Calculated properties

Q: What does DFT-r2SCAN give for Co2PtMn3Sb3 in P3m1 (remark: doubtful: it includes the strain energy of another functional's geometry)?
A: The ΔH_f is -0.29 eV per atom.

Q: What does DFT-PBEsol give for Sn8SSe3Te4 in C2/m?
A: The ΔH_f is -0.36 eV per atom.

Q: What does DFT-PBE give for rhombohedral perovskite lanthanum gallate (R-3c starting geometry)?
A: The ΔH_f is -2.68 eV per atom.

Task: estimate the DFT-PBE result for Sn2Ba2Se3Te3 in P-6m2.
Answer: ΔH_f -0.80 eV per atom

Task: estimate the SCAN result for OsHgSr2O6 in Fm-3m (remark: doubtful: it includes the strain energy of another functional's geometry).
Answer: ΔH_f -1.72 eV per atom

Task: estimate the SevenNet-l3i5 (machine-learned potential) result for Sn3Th5 in P63/mcm.
Answer: ΔH_f -0.49 eV per atom
When Sn3Th5 (P63/mcm) is measured, the formation enthalpy is -510 kJ/mol (give or take 0.021, by direct synthesis calorimetry).

Task: estimate the MS2 result for V6WN7 in R-3 (remark: doubtful: it includes the strain energy of another functional's geometry).
Answer: ΔH_f -0.93 eV per atom

Task: estimate the DFT-PBEsol result for Al5B2As7 in R3m.
Answer: ΔH_f -0.13 eV per atom

Q: What does DFT-r2SCAN give for Ti2W2STe7 in Cm (remark: doubtful: it includes the strain energy of another functional's geometry)?
A: The ΔH_f is -0.41 eV per atom.

Task: estimate the TPSS result for TaWS4 in P-6m2 (remark: doubtful: it includes the strain energy of another functional's geometry).
Answer: ΔH_f -0.89 eV per atom

Task: estimate the PET-OMAD-S (machine-learned potential) result for Mo3Ti3Si5 in Cm.
Answer: ΔH_f -0.38 eV per atom

Q: What does DFT-PBE give for Bi6YNa in P4/mmm (remark: doubtful: it includes the strain energy of another functional's geometry)?
A: The ΔH_f is -0.24 eV per atom.

Q: What does DFT-r2SCAN give for nickel monosilicide (NiSi) in Pmmn (remark: doubtful: it includes the strain energy of another functional's geometry)?
A: The ΔH_f is -0.40 eV per atom.
In the lab, NiSi (Pnma) shows a formation enthalpy of -20.5 kcal/mol, or -0.444 eV/atom (298 K).

Q: What does AM05 give for Sn8CuAu in C222?
A: The ΔH_f is -0.07 eV per atom.

Task: estimate the DFT-PBE result for NbVLi2O6 in R3.
Answer: ΔH_f -2.42 eV per atom

Task: estimate the DFT-PBEsol result for ordered Zr0.75Ti0.25O2 in Pm-3m.
Answer: ΔH_f -3.30 eV per atom